First-principles data

GGA-PBE run on Cr3KO8 [C2/m], ferromagnetic finished: lattice constant a = 8.814 angstrom, b-axis lattice constant = 5.471 angstrom, lattice parameter c = 7.819 angstrom, D_calc = 2.851 g/cm³, mean nearest-neighbor separation = 1.779 angstrom, cell angle beta (conventional cell) = 93.53 deg [experiment: Cr3KO8 (C2/m): a = 8.572, b = 5.463, c = 7.623 Å (X-ray powder diffraction, on the paper's own axes)]
PBE+D3(BJ) run on Ga4TeSe2S [P3m1], -0.5% uniaxial strain along [11-20] finished: lattice constant a = 3.815 angstrom, lattice parameter c = 16.01 angstrom, D_calc = 4.925 g/cm³, mean nearest-neighbor separation = 2.470 angstrom, shortest bond length from Ga to its first coordination sphere = 2.416 angstrom, maximum distance from Ga to its first-shell neighbors = 2.610 angstrom
GGA-PBE run on Sr7CaTi8O24 [Pm-3m], +0.5% biaxial strain in the (111) plane finished: lattice constant a = 7.886 angstrom, D_calc = 4.809 g/cm³, mean nearest-neighbor separation = 2.125 angstrom, shortest bond length from Sr to its first coordination sphere = 2.775 angstrom, maximum distance from Sr to its first-shell neighbors = 2.819 angstrom, strain component in the direction normal to (111) = -0.327 %
GGA-PBE run on GeO6Si2 [C2], uniaxial strain ε = +1% along [010] finished: lattice constant a = 8.770 angstrom, b-axis lattice constant = 5.044 angstrom, lattice parameter c = 5.554 angstrom, D_calc = 3.039 g/cm³, mean nearest-neighbor separation = 1.642 angstrom, shortest bond length from Ge to its first coordination sphere = 1.744 angstrom
DFT-LDA run on Pb4S3SnTe2 [I4mm] finished: lattice constant a = 4.304 angstrom, lattice parameter c = 30.13 angstrom, D_calc = 7.729 g/cm³, mean nearest-neighbor separation = 2.892 angstrom
GGA-PBE run on ordered In0.5Ga0.5As [R-3m], biaxial ε_∥ = +1.6%, (0001) plane finished: lattice constant a = 4.008 angstrom, lattice parameter c = 18.91 angstrom, D_calc = 6.331 g/cm³, mean nearest-neighbor separation = 2.762 angstrom, shortest bond length from As to its first coordination sphere = 2.722 angstrom, maximum distance from As to its first-shell neighbors = 2.882 angstrom
GGA-PBEsol run on As2PbSi [R3m] finished: lattice constant a = 4.420 angstrom, D_calc = 6.012 g/cm³, mean nearest-neighbor separation = 2.531 angstrom
PBE+D3(BJ) run on WMo3S6Se2 [P3m1], +3% biaxial strain in the (0001) plane finished: lattice constant a = 3.275 angstrom, lattice parameter c = 24.23 angstrom, D_calc = 6.067 g/cm³, mean nearest-neighbor separation = 2.445 angstrom, shortest bond length from S to its first coordination sphere = 2.419 angstrom, maximum distance from S to its first-shell neighbors = 2.435 angstrom
GGA-PBE run on CoFe2Pd [P4/mmm] finished: lattice constant a = 2.740 angstrom, lattice parameter c = 6.759 angstrom, D_calc = 9.068 g/cm³, mean nearest-neighbor separation = 2.516 angstrom
GGA-PBEsol run on HgPSSe2, atomically thin sheet finished: lattice constant a = 6.334 angstrom, b-axis lattice constant = 6.495 angstrom, mean nearest-neighbor separation = 2.207 angstrom, height difference Δz between the highest and lowest atoms = 3.963 angstrom
GGA-PBE run on ordered In0.5Ga0.5As0.5Sb0.5 [Pmm2], biaxial ε_∥ = +2.4%, (001) plane finished: lattice constant a = 4.465 angstrom, b-axis lattice constant = 4.501 angstrom, lattice parameter c = 6.083 angstrom, D_calc = 5.178 g/cm³, mean nearest-neighbor separation = 2.652 angstrom, shortest bond length from Ga to its first coordination sphere = 2.598 angstrom
GGA-PBEsol run on potassium tellurate(IV) [P-3], biaxial ε_∥ = -3%, (0001) plane finished: lattice constant a = 6.095 angstrom, lattice parameter c = 7.109 angstrom, D_calc = 3.685 g/cm³, mean nearest-neighbor separation = 2.140 angstrom, shortest bond length from O to its first coordination sphere = 1.872 angstrom, maximum distance from O to its first-shell neighbors = 1.872 angstrom [experiment: unstrained K2TeO3 (P-3): a = 6.279, c = 7.069 Å (diffraction)]